First-principles data

monoclinic hafnium oxide (+3% [100]/[010] shear strain) was studied in HISS+SOC, where its calculated min. direct gap equals 6.595 eV. In experiments on unstrained HfO2 (monoclinic, P21/c), the smallest direct gap is 5.61 eV (powder, 300 K, diffuse reflectance).
LiLuNiSn (F-43m) was studied in r2SCAN meta-GGA, where its calculated min. direct gap equals 1.006 eV.
orthorhombic Sr₂NiP (Amm2) (in the Ca₂NiP lattice) was studied in LAK, where its N(E) within ~0.2 eV of EF equals 0.566 states/eV per atom and its average band velocity magnitude at EF equals 2.830 10⁵ m/s.
Within SevenNet-l3i5 (machine-learned potential), hexagonal LaRh₂Zn₃ (P6/mmm) is found to have an incompressibility of 117 GPa.
orthorhombic In₃AlP₂N₂ (Cmm2) was studied in PET-OMAD-S (machine-learned potential), where its mean atomic volume equals 18.6 Å3/atom.
Rb2NaGaI4 (P2/m) (at 2 GPa) was studied in r2SCAN meta-GGA, where its maximum distance from I to its first-shell neighbors equals 3.546 angstrom and its volume strain εV equals -10.47 %.
Within PET-MAD-S 1.6+D3(BJ) (machine-learned potential), monoclinic CaPS₂Br (C2/m) (remark: without LO-TO splitting) is found to have a highest-frequency Γ mode without LO–TO splitting of 494 cm-1.
trigonal Li₂Nb₂Se₃S (P3m1) (+3% axial strain in the [112̄0] direction) was studied in HSE06 hybrid DFT, where its average Poisson strain equals -0.664 %.
tetragonal BiSbOS₂ (P4/nmm) was studied in SevenNet-l3i5+D3(BJ) (machine-learned potential), where its lowest ω_opt(Γ) (< 0 if imaginary) equals -51.86 cm-1.
tetragonal Mg₂La₃Ag (P4/mmm) was studied in HSE06 hybrid DFT, where its N(E) within ~0.2 eV of EF equals 0.782 states/eV per atom.
Within r2SCAN meta-GGA, rhombohedral W₄C₃ (R3m) is found to have an enthalpy of formation of 0.12 eV atom⁻¹.
Within PET-OMat-S (machine-learned potential), tetragonal zinc silicon nitride (ZnSiN₂) (I4̄2d) (under biaxial strain of -2% in the (110) plane) (remark: without LO-TO splitting) is found to have a highest-frequency Γ mode without LO–TO splitting of 895 cm-1.
Within AM05, trigonal B₆P₂AsSb₃ (P3m1) is found to have a mean atomic volume of 15.1 Å3/atom.
Within DFT (PBEsol), trigonal BaPb₂Te₃ (P3̄m1) (in the BaSn₂Te₃ lattice) is found to have a lowest ω_opt(Γ) (< 0 if imaginary) of 48.04 cm-1.
Within RPA@r2SCAN, V3Cr (P4/mmm) is found to have an enthalpy of formation of -0.02 eV atom⁻¹.
Within r2SCAN meta-GGA, rhombohedral CsK₂BiF₆ (R3) is found to have a calculated min. direct gap of 5.324 eV.